1. hexagonal C1 Hf5 Si3 (P6₃/mcm, #193): r2SCAN+rVV10 volume 16.4 Å³/atom
2. KGeIO6 (P312): r2SCAN, for one domain at 0 K size of the longitudinal piezoelectric coefficient d along c 0.0 pC/N
3. trigonal SeS₂ (selenium disulphide) (P3̄m1, #164): r2SCAN+D4 mean electron effective mass 0.17 m_e
4. TbNbRu2 (Fm-3m): DFT-r2SCAN (remark: 4f moments left out) net magnetic moment 0.00 μB/atom
5. rhombohedral Mg2 O6 Sc1 Ta1 (R3, #146): r2SCAN+rVV10 formation energy -3.32 eV/atom
6. Sc3N2H2 (R-3m): DFT-PBE net magnetic moment 0.00 μB/atom
7. Pd3C2O2 (P-31m): r2SCAN+rVV10 width of the hyperbolic range of photon energy 0.73 eV, chroma C* 8, lightness L* 69, redness a* -2, yellowness b* 8, least plasma energy over polarisations 0.10 eV
8. trigonal C2 Cs2 Pt1 (P3̄m1, #164): r2SCAN+rVV10 density 5.66 g/cm³, energy above competing phases -52 meV/atom, cohesive energy 4.78 eV/atom
9. hexagonal SbAs (antimony arsenide) (P6₃mc, #186): r2SCAN+rVV10 density 4.58 g/cm³, energy above competing phases 98 meV/atom, cohesive energy 2.84 eV/atom; vs lab value: SbAs (hexagonal, R-3m): density = 6 g/cm³ (298 K)
10. trigonal H6 Mg1 Sr2 (P3̄m1, #164): rev-vdW-DF2 volume 11.9 Å³/atom
11. tetragonal C3 Lu1 N1 Ta3 (P4/nmm, #129): a sum over the Fermi surface (r2SCAN on LDA's structure, without spin-orbit coupling) mean plasma frequency 6.10 eV, lowest plasma frequency of any direction 3.75 eV, highest plasma frequency of any direction 6.99 eV, root-mean-square Fermi velocity 8.15 10⁵ m/s, resistivity times mean free path 11.1 10⁻¹⁶ Ω m², resistivity times mean free path, along the best axis 8.6 10⁻¹⁶ Ω m²
12. orthorhombic Au1 Rb1 S1 (Cmcm, #63): r2SCAN+rVV10 volume 28.8 Å³/atom; vs lab value: volume = 29.63 Å³/atom (diffraction)
13. Na2SrSnS4 (I-42m): r2SCAN+rVV10 net magnetic moment 0.00 μB/atom
14. tetragonal P2 Ru2 Sr1 (I4/mmm, #139): r2SCAN+rVV10 formation energy -1.04 eV/atom
15. trigonal Mo2 O8 Rb1 Sc1 (P3̄m1, #164): DFT-r2SCAN formation energy -2.58 eV/atom
16. NbRu2 (Immm): DFT-PBE density 10.69 g/cm³, energy above competing phases 151 meV/atom, cohesive energy 6.83 eV/atom, states at Fermi level 1.40 per eV per atom
17. Na5AuSb2 (R-3m): r2SCAN+rVV10 formation energy -0.52 eV/atom
18. RuRhAs2 (P21/m): DFT-r2SCAN net magnetic moment 0.00 μB/atom
19. tetragonal Ag1 Au1 I2 (I4̄2d, #122): r2SCAN+rVV10 mean electron effective mass 0.14 m_e
20. monoclinic ordered CsTe₀.₅Se₁.₅ (Cm, #8): r2SCAN+rVV10 volume 41.0 Å³/atom
21. tetragonal Be1 Li2 S4 Si1 (I4̄, #82): DFT-r2SCAN net magnetic moment 0.00 μB/atom
22. tetragonal Al3 B4 Be4 (I4/mmm, #139): DFT-PBEsol logarithmic mean energy of the phonons that couple 50.6 meV, London penetration depth without defects 44 nm, coherence length without defects 598 nm, spread of the superconducting gap over the Fermi surface 38 %, product of λ and the phonons' mean square energy 1406 meV²
23. NiSi3P4 (P-43m): an optimally tuned hybrid (PBE-based) computed excess of the least direct gap over the band gap, by the optimally tuned hybrid 0.25 eV, tuned share of exact exchange at short range 5.7 %, spread of the Wannier function that it's tuned on 2.14 Å²
24. tetragonal SrIF (strontium fluoride iodide) (P4/nmm, #129): DFT-r2SCAN bulk modulus 17 GPa, shear modulus 13 GPa, Young's modulus 31 GPa
25. CaTaO2N (P212121): r2SCAN+rVV10 volume 12.2 Å³/atom
26. cubic Dy1 Rh2 Sn1 (Fm3̄m, #225): DFT-r2SCAN (remark: 4f moments left out) largest atomic moment 0.36 μB, magnetisation 0.12 T, size of the spin polarisation at Fermi level 17 %, lead of parallel spins over the best other order 11 meV per magnetic atom
27. tetragonal Au2 Ba1 O4 (I4₁/a, #88): r2SCAN, of the electrons alone, at long wavelengths refractive index 2.420, birefringence 0.354
28. tetragonal Cu2 Na1 O4 Y1 (P4/mmm, #123): DFT-HSE06 largest atomic moment 0.65 μB, magnetisation 0.00 T
29. Cs2Mg(CO3)2 (R-3m): DFT-HSE06 computed least direct gap 5.45 eV
30. tetragonal Cu2 Si2 Y1 (I4/mmm, #139): r2SCAN, for the best-conducting or the mean polarisation (remark: above a zero of ε1 at 1.13 eV that is too damped to count) energy of the lowest plasmon for the best-conducting or the mean polarisation 16.62 eV
31. orthorhombic Br1 Cl1 Ge1 (Pnma, #62): r2SCAN, of the electrons alone, at long wavelengths birefringence 0.280, refractive index 2.156
32. AcMgGeH (P-6m2), temperature: 300: self-consistent phonons (a learned potential corrected by r2SCAN, on DFT's structure as the potential relaxed it when warm) lowest static frequency in the superlattice at 300 K by SCPH in a potential corrected to r2SCAN 46 cm⁻¹, static frequency of the softest mode that doubles the cell at 300 K by SCPH in a potential corrected to r2SCAN 63 cm⁻¹, static frequency of the lowest optical mode at Γ at 300 K by SCPH in a potential corrected to r2SCAN 69 cm⁻¹, static frequency of the lowest optical mode at Γ, if it's polar, at 300 K by SCPH in a potential corrected to r2SCAN 69 cm⁻¹, anharmonicity σ at 300 K by SCPH in a potential corrected to r2SCAN 0.27, volume at 300 K by SCPH in a potential corrected to r2SCAN 20.87 Å³ per atom